DFT results

With hybrid DFT (HSE06), we obtain for monoclinic Sc6NiRu2Ir3 [C2/m, monoclinic] a theoretical energy gap of 0.00 eV.
Calculations on orthorhombic TaPd2 [Cmcm, orthorhombic] (+1.6% biaxial strain in the (001) plane) with DFT (r2SCAN) yield a theoretical energy gap of 0.00 eV.
Calculations on rhombohedral CaZn3Se4 [R3m, rhombohedral] with HISS+SOC yield a theoretical energy gap of 2.54 eV.
With hybrid DFT (HSE06), we obtain for hexagonal Au5In [P-6m2, hexagonal] a theoretical energy gap of 0.00 eV.
With hybrid DFT (HSE06), we obtain for cubic BaPdTe [F-43m, cubic] a theoretical energy gap of 1.46 eV.
With HISS+SOC, we obtain for KRbCdSnCl6 [R3] a theoretical energy gap of 3.48 eV.
Calculations on monoclinic ordered Sr0.5Ca0.5O2 [C2, monoclinic] (+3% biaxial strain in the (001) plane) with hybrid DFT (HSE06) yield a theoretical energy gap of 5.13 eV.
With HSEsol, we obtain for YAg2Zn2 [I4/mmm] (-2.4% biaxial strain in the (110) plane) a theoretical energy gap of 0.00 eV.
With DFT (r2SCAN), we obtain for A15 V3Ge [Pm-3n] (-0.5% uniaxial strain along [001]) a theoretical energy gap of 0.00 eV. In the lab, unstrained V3Ge (Pm-3n) shows a band gap of 0 eV (a metal, no gap).
With BEEF-vdW, we obtain for hexagonal AgCu [P63/mmc, hexagonal] (on the lattice of SnCu) a theoretical energy gap of 0.00 eV.
Calculations on rhombohedral Sr2PtSe [R-3m, rhombohedral] (on the lattice of Ba2PtSe) with DFT (PBEsol) yield a theoretical energy gap of 1.10 eV.
Calculations on tetragonal OsO4 [I-42m, tetragonal] with HSE06+D3 yield a theoretical energy gap of 4.60 eV.
With rev-vdW-DF2, we obtain for orthorhombic Ti5Cu [Cmmm, orthorhombic] a theoretical energy gap of 0.00 eV.
Calculations on Lu2S3 [C2/c] with TASK yield a theoretical energy gap of 2.86 eV. In experiments on Lu2S3 (R-3c), the band gap is 3.2 eV.
With HSE03, we obtain for tetragonal RhPtAl2 [P4/mmm, tetragonal] a theoretical energy gap of 0.00 eV.
With DFT-LDA, we obtain for InAl5As3Sb3 [P3m1] (-0.5% biaxial strain in the (11-20) plane) a theoretical energy gap of 0.26 eV.
With hybrid DFT (HSE06), we obtain for orthorhombic ordered Ba0.5Sr0.5O2 [Pmmn, orthorhombic] (2 + 2 superlattice) a theoretical energy gap of 3.96 eV.
Calculations on monoclinic Ag2ZnSiO4 [Pc, monoclinic] (+1% uniaxial strain along [001]) with SG4 yield a theoretical energy gap of 0.57 eV.
Calculations on tetragonal LaAgAu2 [I4/mmm, tetragonal] with hybrid DFT (HSE06) yield a theoretical energy gap of 0.00 eV.
Calculations on trigonal MgZn3S3Te [P3m1, trigonal] with HISS+SOC yield a theoretical energy gap of 1.06 eV.
With hybrid DFT (HSE06), we obtain for AlB3P2As2 [P3m1] (+2% biaxial strain in the (0001) plane, other dimensions held) (remark: doubtful) a theoretical energy gap of 0.32 eV.
With HISS, we obtain for Cd3Zn2SSe4 [R3m] a theoretical energy gap of 2.09 eV.
Calculations on trigonal LiInRuH6 [P312, trigonal] with PBEsol+DMFT yield a theoretical energy gap of 1.88 eV.
With vdW-DF, we obtain for MgMoN2 [P63/mmc] a theoretical energy gap of 0.73 eV.